First-principles data

| Crystal | Space group | Method | Volume [Å³/atom] | measured |
|---|---|---|---|---|
| Sn2Al3Fe3 | #2 | r2SCAN meta-GGA | 16 | - |
| HfTaSe | P4/nmm | rVV10 | 21 | - |
| Hf3HgC | Cmcm | r2SCAN meta-GGA | 18 | - |
| pyrochlore Ta2Cd2O7 | - | HSE06 hybrid DFT | 13 | volume = 12.71 Å³/atom (diffraction) |
| TaIrO4 | #65 | r2SCAN meta-GGA | 11 | - |
| InRh6Ti5 | #10 | r2SCAN+rVV10 | 15 | - |
| ZnCa3O | #221 | r2SCAN+rVV10 | 22 | - |
| RhOs2CeB2 | #65 | r2SCAN meta-GGA | 13 | - |
| ZnBaB2O5 | #5 | HSE06 hybrid DFT | 13 | - |
| MnCaSrO4 | #107 | r2SCAN meta-GGA | 12 | - |
| GaSc2Te | #194 | r2SCAN+rVV10 | 24 | - |
| InCd2AgSe4 | #121 | r2SCAN+rVV10 | 28 | - |